When PbSe₅Sn₄ (space group I4/mmm) is calculated with PBE, the E_form is -0.46 eV atom⁻¹.
We ran PBE+D3 on GaSeTeTl (space group R3m) (remark: doubtful) and found that its mean density of states in a window of roughly ±0.2 eV centred on E_F is 0.102 states/eV per atom.
We ran PBE+D3(BJ) on a neutral Se vacancy defect (Vac_{Se}) (site 2 of 3) in BiSb₃Se₃Te₃ (space group Cm) (30-site supercell) and found that its mean radial displacement of the defect's first coordination shell (positive outward) is -0.103 Å and its maximum host-atom displacement is 0.125 Å.
When Ge₅Sn (space group P3m1) is calculated with PBE, the lattice parameter a is 4.184 Å and the unit cell dimension c is 10.27 Å.
We ran PBE on a neutral O vacancy in MnO (space group R-3m) (under +4.5% of biaxial strain in the (0001) plane, 32-atom cell) and found that its calculated maximum gap around the Fermi energy is 0.464 eV and its calculated ε(lowest unoccupied) − ε(highest occupied) is 0.464 eV. In experiments on undoped MnO (Fm-3m), the band gap is 3.7 eV.
When an AlRuW(112̄0) slab (space group P3m1) (5.7 Å thin film) is calculated with PBEsol, the mean density of states in a window of roughly ±0.2 eV centred on E_F is 0.809 states/eV per atom.
When BiKO₃ (space group R3̄c) is calculated with HSE06@PBE, the calculated energy gap is 0.46 eV. Measurements on BiKO3 (phase not stated) find a band gap of 2.04 eV.
We ran vdW-DF2 on a CNTiV(112̄0) slab (space group R3m) (4.4 Å thin film) and found that its work function φ is 3.92 eV.
We ran PBE on the (001) surface of GeO2 (space group P43212) (9.1 Å film) and found that its ionisation energy is 8.08 eV.
When GaO₆Y₃ (space group R3) is calculated with PBEsol, the volume per atom is 12.9 Å^3/atom.
We ran PBE+D3(BJ) on a neutral Te-on-In antisite in InTe (space group P63/mmc) (32-atom cell, Te-rich) (remark: doubtful) and found that its energy of formation is 0.98 eV.
We ran HSE06 on a sheet of PtS₂ (space group P3̄m1) (thickness 1 layer) and found that its calculated energy gap is 2.72 eV. Measurements on PtS2 (1T layered, P-3m1) find a band gap of 1.03 eV (few layers, film, 3.8 nm, 77 K, STS).
When K₂P₃Pb (space group R3̄m) is calculated with PBEsol, the calculated energy gap is 0.00 eV.
When a Pb₂S₂SeSn(010) slab (space group Cm) (6.4 Å thin film) is calculated with r2SCAN (remark: doubtful: it includes the strain energy of another functional's geometry), the surface energy is 0.43 J/m2.
We ran PBEsol on the (110) surface of chalcopyrite CdSnP2 (space group I-42d) (6.3 Å film) and found that its ionisation energy is 5.27 eV.
When a Se-on-P substitution (Se_{P}) (site 2 of 2) in hexagonal Fe₂P (1 out of 9) is calculated with PBE, the mean density of states in a window of roughly ±0.4 eV centred on E_F is 0.875 states/eV per atom, the spin polarization near E_F is -50.02 %, the M_tot per cell is 25.45 μ_B and the maximum spin magnetic moment on a single atom is 2.180 μ_B.
We ran PBE+rVV10L on beta-P₄Ru (space group P1̄) and found that its calculated maximum gap around the Fermi energy is 1.087 eV and its calculated ε(lowest unoccupied) − ε(highest occupied) is 1.087 eV. In experiments on it, the band gap is 0.64 eV (h, triclinic, powder, 400 to 550 K, thermal gap, twice the resistivity activation energy, resistivity vs temperature).
We ran r2SCAN+rVV10 on a Zn-on-Mn substitution (Zn_{Mn}) in AlMnO₃ (space group P1̄) (1 out of 6) and found that its M_tot per cell is 3 μ_B and its maximum spin magnetic moment on a single atom is 3.252 μ_B.
When N₃Sc₂Y (space group Cmcm) is calculated with B3LYP, the calculated energy gap is 1.45 eV.
We ran PBEsol on AlO₃Sc (space group Cm) and found that its theoretical density is 3.831 g/cm³, its mean NN distance is 1.877 Å, its lattice parameter a is 11.76 Å, its b is 3.087 Å, its unit cell dimension c is 5.747 Å and its interaxial angle β in the conventional cell is 94.62 °. When AlO3Sc (perovskite, Pnma) is measured, the density is 4.28 g/cm³.
When the (100) surface of GaAl3 (space group P21/m) (6.6 Å film) is calculated with PBE, the mean NN distance is 2.835 Å, the film thickness (nucleus to nucleus) is 5.820 Å and the shortest interatomic distance is 2.818 Å.
When orthorhombic PtSi is calculated with PBEsol, the lattice parameter a is 5.579 Å, the b is 3.603 Å, the unit cell dimension c is 5.908 Å, the theoretical density is 12.48 g/cm³, the mean NN distance is 2.420 Å and the shortest interatomic distance is 2.420 Å. Experiment gives it a = 5.577 Å (diffraction, on the paper's own axes) and a density of 12.4 g/cm³ (MnP type).
We ran MACE-MPA-0+D3(BJ) (machine-learned potential) on an α-HO₂Sc(010) slab (space group Pnma) (8.1 Å thin film) and found that its surface energy is 1.72 J/m2.
When a sheet of In4Se3S (space group Pmn21) (2 layers) is calculated with r2SCAN+D4, the directionally averaged hole effective mass (harmonic mean) is 2.688 mₑ.
When a (010) film of AlBN₂ (roughly 10 angstroms thick, using the ordered phase's crystallographic axes) is calculated with HSE06, the E_vac − E_CBM is 2.78 eV.
When a Co₂Fe₃Ti(100) slab (space group Cmmm) (8.0 Å thin film) is calculated with PBE (remark: doubtful), the work function φ is 4.59 eV.
When a sheet of PtS₃SeSn (space group Pm) (thickness 1 layer) is calculated with PBE+D3(BJ), the directionally averaged hole effective mass (harmonic mean) is 0.490 mₑ.
We ran PET-OMAD-S (machine-learned potential) on Ga substituting for Hg in potarite (PdHg) (space group P4/mmm) (1 in 16) and found that its substitutional energy is -0.57 eV.
When a neutral Bi vacancy (site 3 of 3) in Ca2Mg4AsBi3 (space group P3m1) (30-atom cell, from the pure elements) is calculated with PBEsol, the energy of formation is 2.67 eV.
When GeHfN₄O₂Si₂ (space group P1) is calculated with PBE0@PBE, the calculated energy gap is 5.76 eV.
When ordered GaAl₀.₂₅In₀.₇₅O₃ (space group R3) is calculated with LDA, the electron band mass is 0.20 mₑ.
We ran PBEsol on the (11-20) surface of SrAlGeH (space group P3m1) (8.5 Å film) and found that its ionisation energy is 4.01 eV.